Simulation summary

With r²SCAN, we obtain for C40 CrSi2 (-1.2% uniaxial strain along [0001]) a lowest optical phonon at the zone centre (negative if imaginary) of 210.4 cm⁻¹, a mean lattice thermal conductivity at 300 K of 28.26 W/(m K), a lattice thermal conductivity across the c axis at 300 K of 23.93 W/(m K), a lattice thermal conductivity along the c axis at 300 K of 36.91 W/(m K) and a mean lattice thermal conductivity at 300 K with a single isotope of each element of 30.08 W/(m K). In the lab, unstrained CrSi2 (P6222) shows a thermal conductivity of 10.6 W/(m K) (293 K), a thermal conductivity of 10.5 W/(m K) (single crystal, in the basal plane, 300 K, less the electrons' part) and a thermal conductivity of 14.5 W/(m K) (single crystal, along c, 300 K, less the electrons' part). Calculations on Ca4Cd4SiGe3 (I4mm, no. 107) with r2SCAN+D3(BJ)-ATM yield an energy of formation of -0.50 eV/atom. Calculations on K2NaBi (F-43m) with HSEsol yield a calculated smallest direct gap of 0.480 eV. Calculations on Ti4Mo3Cu (Pmmm, no. 47) with GGA-PBEsol (remark: without LO-TO splitting) yield a top optical phonon of 278 cm-1. With HSE06+D3(BJ), we obtain for HfTeHBr (R3m, no. 160) a calculated smallest direct gap of 2.482 eV and a hole mass (harmonic mean over directions) of 0.586 m_e. Calculations on rock-salt InN (Fm-3m) (-2.4% biaxial strain in the (110) plane) with optB88-vdW yield a volume of 12.8 Å³/atom. Experiment gives unstrained InN (P63mc) a volume of 15.39 Å³/atom (diffraction). With r2SCAN+rVV10, we obtain for Ni4MgSb (C2/m, no. 12) a density of states within about 0.2 eV of the Fermi level of 0.658 states/eV per atom. With GGA-PBEsol, we obtain for SrZnSn3 (I4mm, no. 107) a resistivity times mean free path, ρλ (along c) of 57.36 10⁻¹⁶ Ω m². With HSE, we obtain for CaGeF6 (Fm-3m, no. 225) (on the lattice of CaTiF6) a calculated band gap of 8.46 eV. With r2SCAN+D3(BJ), we obtain for Ti5Sn (Cmmm, no. 65) a volume of 17.4 Å³/atom. Calculations on Mg4ZnCdS6 (C2/m) with GGA-PBEsol yield a lowest optical phonon at the zone centre (negative if imaginary) of 70.80 cm⁻¹, a mean electronic relative permittivity of 6.608 and a long-wavelength refractive index (mean over directions) of 2.571. With LAK, we obtain for La3As2S (Immm, no. 71) a density of states within about 0.2 eV of the Fermi level of 0.289 states/eV per atom. Calculations on LuAgSn (P63mc) (on the lattice of ScAgSn) with r2SCAN+SOC yield a density of states within about 0.2 eV of the Fermi level of 0.140 states/eV per atom. With LDA, we obtain for Zn3S2Te (I-4m2) a mean electron mass of 0.14 m_e. Calculations on PtV2Si2 (P4/mbm, no. 127) with GGA-PBEsol yield a density of states within about 0.2 eV of the Fermi level of 0.807 states/eV per atom, a shear modulus (Hill average) of 106.4 GPa, a Young's modulus (Hill average) of 272.6 GPa, an elastic constant C11 of 361.6 GPa, an elastic constant C12 of 173.1 GPa and an elastic constant C13 of 153.8 GPa. With PET-OMat-S (machine-learned potential), we obtain for CoNi2Cu (R-3m, no. 166) a bulk modulus of 181 GPa. With r²SCAN, we obtain for RbAsS2 (Cc, no. 9) a lattice constant a of 13.12 Å, a lattice constant b of 6.599 Å, a lattice constant c of 6.243 Å, a density of 2.889 g/cm³, a mean distance to the nearest neighbour of 2.466 Å and a β of the conventional cell of 107.3 °. Calculations on ZrTiSe3Te (P3m1) with PBEsol+DMFT yield a calculated band gap of 0.00 eV. With r²SCAN, we obtain for NiCu3 (Pm-3m, no. 221) an electron-phonon coupling constant λ of 0.104 and an electrons' mean free path at 300 K of 27.95 nm. Calculations on Hg3ZnSe2Te2 (R3m) with Stillinger-Weber (force field) (remark: without LO-TO splitting) yield a top optical phonon of 269 cm-1. Calculations on Mg3SeTe2 (I-4m2, no. 119) with LDA (remark: without LO-TO splitting) yield a top optical phonon of 310 cm-1. With r²SCAN, we obtain for IrRhSn4 (P4/mmm) a density of 9.959 g/cm³, a mean distance to the nearest neighbour of 2.751 Å, a lattice constant a of 4.491 Å, a lattice constant c of 6.365 Å and a mean distance from the Rh site to its 8 nearest neighbours of 2.750 Å. Calculations on MgZn2Se3 (P31m, no. 157) (on the lattice of MgZn2S3) with GW (G0W0@r2SCAN) yield a calculated band gap of 3.74 eV. With DSH, we obtain for baddeleyite-type NbNO (P21/c, no. 14) (+1.5% biaxial strain in the (010) plane) a calculated smallest direct gap of 3.170 eV. In experiments on NbNO (P21/c), the optical gap is 2.1 eV (at an unstated temperature, on a film).